Calculated properties

compound	space group	case	functional	remark	result	expt.
ordered Sn0.2Si0.8C	Imm2	-	DFT (LDA)	-	theoretical band gap 0.88 eV	-
fluorite-type CoSi2	-	+0.8% biaxial strain in the (001) plane	rev-vdW-DF2	-	electronic density of states near the Fermi level (within about 0.2 eV) 0.356 states/eV per atom; mean magnitude of the group velocity on the Fermi surface 7.237 10⁵ m/s; strain-induced change in total energy 1.045 meV atom⁻¹; mean in-plane stress σ∥ (positive = tensile) 1.658 GPa	-
cadmium cobalt fluoride (CdCoF4)	Cmmm	spins alternating (110) planes	PBEsol+U	-	largest single-site spin moment (m_max) 2.805 μB	-
Ca3CTe	Pm-3m	-	TPSS	doubtful	shear modulus (VRH average) 36.91 GPa; Young's modulus (Voigt–Reuss–Hill average) 86.54 GPa; elastic tensor component C11 95.29 GPa; elastic tensor component C12 18.40 GPa; elastic tensor component C44 35.92 GPa; isotropic Poisson ratio (VRH) 0.172	-
tungsten molybdenum silicide (W2MoSi6)	C222	+0.8% biaxial strain in the (001) plane	DFT-PBEsol	-	theoretical band gap 0.00 eV	-
ZrGe3O8	P-4m2	-	DFT-PBEsol	-	hole effective mass mh* harmonically averaged over directions 2.946 m_e	-
barium calcium zirconium oxide (BaCaZr2O6)	P4/mmm	-	HSE06@PBE	-	theoretical band gap 5.12 eV	-
4H-GeC	P63mc	-2% biaxial strain in the (0001) plane	GFN1-xTB (tight binding)	-	electron band mass 0.36 m_e	-
Fe2Pt2PdNi3 intermetallic	Pmm2	-3% uniaxial strain along [001]	PET-OMat-S (machine-learned potential)	-	strain-induced change in total energy 4.870 meV atom⁻¹; applied uniaxial stress (σ > 0 for tension) -3.863 GPa	-
La2PdCuSb4	P-4m2	-3% biaxial strain in the (001) plane	DFT-PBEsol	-	volume 23.9 Å³/atom	-
LaYAl2O6	I-42m	-3% uniaxial strain along [001]	DFT-r2SCAN	-	strain-induced change in total energy 9.635 meV atom⁻¹; applied uniaxial stress (σ > 0 for tension) -10.00 GPa	-
ordered Sc0.5In0.5N	C2/m	-	DFT-PBE	doubtful	electron band mass 0.18 m_e	-
GeBi2Te4	-	sheet, +1.6% uniaxial strain in its plane, at right angles to a shortest lattice vector	HSE06@PBE	-	electron affinity (EA) 4.18 eV	-
Ti2SeS	Pmm2	+2.4% biaxial strain in the (010) plane	DFT-PBE	-	strain-induced change in total energy 15.02 meV atom⁻¹; mean in-plane stress σ∥ (positive = tensile) 6.080 GPa	-
indium aluminum nitride (In2AlN3)	P3m1	+2% biaxial strain in the (0001) plane	PBEsol+D3	-	theoretical band gap 0.45 eV	-
WFe2Al	Fm-3m	-	DFT-HSE06	not the ground state	net spin moment 0.24 Bohr magnetons per atom	-
yttrium aluminum nitride (YAl3N4)	Pm	-	WC	doubtful: it includes the strain energy of another functional's geometry	formation enthalpy -1.36 eV per atom	-
GaBi intermetallic	P4/mmm	-	SCAN	doubtful: it relaxed to a cell whose proportions differ from the given one's by over 8%	formation enthalpy 0.22 eV per atom	-
InBP2	P-4m2	-	PET-OMAD-S (machine-learned potential)	-	bulk modulus B0 100 GPa	-
lithium gold antimonide (LiAuSb)	P4/nmm	-	DFT (LDA)	-	electronic density of states near the Fermi level (within about 0.2 eV) 0.496 states/eV per atom	-
Mo2Ir intermetallic	Fm-3m	on the lattice of Mo2Co	DFT-PBEsol	-	electronic density of states near the Fermi level (within about 0.2 eV) 0.744 states/eV per atom; mean magnitude of the group velocity on the Fermi surface 4.913 10⁵ m/s	-
TiVCN	R3m	-	DFT-PBEsol	-	electronic density of states near the Fermi level (within about 0.2 eV) 0.411 states/eV per atom; mean magnitude of the group velocity on the Fermi surface 4.368 10⁵ m/s	-
Si2CGe	P3m1	-	PBE+D3(BJ)	-	electronic density of states near the Fermi level (within about 0.2 eV) 0.174 states/eV per atom	-
manganese ruthenium platinum nitride (Mn6RuPtN2)	P4/mmm	-	MACE-MPA-0 (machine-learned potential)	without LO-TO splitting	ω_max(Γ) 579 cm⁻¹	-
B2NP	Cmm2	-	optB88-vdW	-	lowest q = 0 optical phonon frequency ν_opt (minus sign if imaginary) 43.65 cm⁻¹	-
zirconium chloride (ZrCl4)	P2/c	-	PBE+D3(BJ)	-	Zr-site bond length averaged over the 6 nearest neighbours 2.501 Å	-
Cu3Ag3Sn2	P4mm	at 10 GPa	RPBE	-	theoretical band gap 0.00 eV	-
rock-salt CaSe	Fm-3m	-1.2% uniaxial strain along [111]	DFT-PBEsol	without LO-TO splitting	ω_max(Γ) 184 cm⁻¹	unstrained CaSe (Fm-3m): highest zone-centre phonon = 168 cm⁻¹ (single crystal, infrared reflection)
Gd2AsO2	I4/mmm	-	LAK	-	net spin moment 2.80 Bohr magnetons per atom	-
MnFeCo3Ni3 intermetallic	R-3m	+1.5% biaxial strain in the (0001) plane, other dimensions held	DFT-PBEsol	-	net spin moment 1.45 Bohr magnetons per atom	-
AlNbO4	Cmmm	-1% biaxial strain in the (001) plane	DFT-PBE	-	lattice parameter a 6.368 Å; unit-cell parameter b 6.520 Å; unit-cell edge length c 3.011 Å; D_calc 4.885 g/cc; ⟨dNN⟩ 1.946 Å; shortest Nb nearest-neighbour distance 1.964 Å	-
LaNdO3	P3m1	-	DFT-PBE	-	formation enthalpy -3.38 eV per atom	-